Simulation summary

## potassium metal (K) [Im3̄m], at a pressure of 4 GPa
GGA-PBE results
volume per atom: 45.6 A^3/atom
experiment: K (Im-3m) at ambient pressure: volume 72.23 Å³/atom (78 K, diffraction)

## RbLaO₂ [R3̄m], at the lattice parameters of KLaO₂
GGA-PBEsol results
calculated minimum vertical band gap: 3.198 eV

## LaCuS₂ [R3̄m]
GGA-PBEsol results
volume per atom: 28.7 A^3/atom
experiment: LaCuS2 (P21/c): volume 20.86 Å³/atom (diffraction)

## Rh₂CuAl [P4/mmm]
DFT-LDA results
volume per atom: 12.5 A^3/atom

## L12 AuCu₃ [Pm3̄m], at a pressure of 12 GPa
SCAN results
remark: doubtful
average vF: 8.739 10⁵ m/s

## AuIn2 [Fm-3m], +1% uniaxial strain along [001], other dimensions held
r²SCAN results
room-temperature resistivity: 8.3 μΩ cm
experiment: unstrained AuIn2 (Fm-3m): resistivity 6.3 μΩ cm (273 K)

## ZrTiC [R3m]
r²SCAN results
phonon-limited basal-plane resistivity at 300 K: 24.12 μΩ cm
phonon-limited electrical resistivity ρc at 300 K: 48.75 μΩ cm
electron-phonon interaction constant lambda: 0.391
average distance an electron travels between collisions at 300 K: 5.349 nm

## ScAl₂N₃ [I4̄m2]
PET-OMat-S (machine-learned potential) results
bulk modulus B0: 168 GPa

## Al₂PN [P4̄m2]
r²SCAN+rVV10 results
volume per atom: 14.7 A^3/atom

## Li₈SO₃ [Pm3̄m]
GGA-PBEsol results
mass density: 1.927 g/cc
average nearest-neighbour interatomic distance: 2.092 angstrom
lattice constant a: 4.888 angstrom
mean interatomic distance between oxygen and its 8 nearest neighbouring atoms: 2.079 angstrom
mean interatomic distance between sulfur and its 8 nearest neighbouring atoms: 2.240 angstrom

## B₃N₂As [I4̄m2]
HSE results
calculated band-gap energy: 1.62 eV

## Li₂RhIn [F4̄3m]
GGA-PBEsol results
calculated band-gap energy: 0.00 eV

## cesium auride (CsAu) [Pm3̄m], uniaxial strain ε = -1.2% along [001]
PBEsol+D3 results
directionally averaged hole effective mass (harmonic mean): 0.114 m₀

## NaInSe₂ [R3̄m], at a pressure of 1 GPa
PBE+D3 results
volume per atom: 23.4 A^3/atom
experiment: NaInSe2 (R-3m) at ambient pressure: volume 23.79 Å³/atom (diffraction)

## beryllium telluride (BeTe) [F4̄3m], at a pressure of 4 GPa
PBE0@PBE results
calculated band-gap energy: 3.08 eV
experiment: BeTe (zinc blende, F-43m) at ambient pressure: band gap 2.8 eV (300 K, indirect, optical reflection)

## NaTaN₂ [R3̄m], -2.4% (112̄0) biaxial strain, out-of-plane dimension fixed
GGA-PBEsol results
remark: doubtful
CBM effective mass: 0.55 m₀